Hf2CoCuGe2 (P3m1) was studied in r²SCAN, where its net spin moment equals 0.00 μB per atom.
AgBiW2O8 (C2/m) was studied in r2SCAN+rVV10, where its net spin moment equals 0.00 μB per atom.
Ba2CdTe3 (Pnma) was studied in r2SCAN+rVV10, where its net spin moment equals 0.00 μB per atom.
Within r²SCAN, WAlSi (P3_212) is found to have a net spin moment of 0.00 μB per atom.
Within r²SCAN, ErPd3Zn2 (P-3m1) (remark: 4f moments left out) is found to have a net spin moment of 0.00 μB per atom.
Within r²SCAN, BiPd2Te2 (P6_3/mmc) is found to have a net spin moment of 0.00 μB per atom.
VCoSn4 (I422) was studied in r²SCAN, where its net spin moment equals 0.00 μB per atom.
Within r²SCAN, Th2SbN2 (I4/mmm) is found to have a net spin moment of 0.00 μB per atom.
ordered Rb0.25K0.75Li3SiO4 (I4/m) was studied in r²SCAN, where its net spin moment equals 0.00 μB per atom.
rocksalt MnS was studied in r2SCAN+U+rVV10, where its net spin moment equals 0.00 μB per atom.
Within r2SCAN+rVV10, KPtIn3 (I4mm) is found to have a net spin moment of 0.00 μB per atom.
Nb3Be2B2 (Immm) was studied in r²SCAN, where its net spin moment equals 0.00 μB per atom.
Within r2SCANh, BiCd2SbO6 (R3) is found to have a net spin moment of 0.00 μB per atom.
Within r²SCAN, ScMoSi (P-62m) (remark: the magnetic order is undecided) is found to have a net spin moment of 0.24 μB per atom.
Zr35Ti36IrAl36 (R-3m) was studied in r²SCAN, where its net spin moment equals 0.00 μB per atom.
Within r2SCAN+rVV10, CaCoOTe (P6_3mc) is found to have a net spin moment of 0.00 μB per atom.
Within HSEsol, CsLuCdTe3 (Cmcm) is found to have a net spin moment of 0.00 μB per atom.
Within PBE0, Mg3Al4Mo(HPO4)4(PO4)4·8H2O (P1) (remark: the magnetic order is undecided) is found to have a net spin moment of 0.03 μB per atom.
Co2MnGa (P4/mmm) was studied in r²SCAN, where its net spin moment equals 1.11 μB per atom. Experimentally, Co2MnGa (Fm-3m) has a saturation moment per atom of 1.035 μB (5 K, magnetometry).
Within r²SCAN, BaPd2Zn2 (I4/mmm) is found to have a net spin moment of 0.00 μB per atom.
SrSiTeO6 (P312) was studied in HSE06+D3, where its net spin moment equals 0.00 μB per atom.
Lu2CTe (P6_3/mmc) was studied in r2SCAN+rVV10, where its net spin moment equals 0.00 μB per atom.
Within r²SCAN, AgTaO3 (R-3c) is found to have a net spin moment of 0.00 μB per atom.
Within r²SCAN, RaGe4O9 (P321) is found to have a net spin moment of 0.00 μB per atom.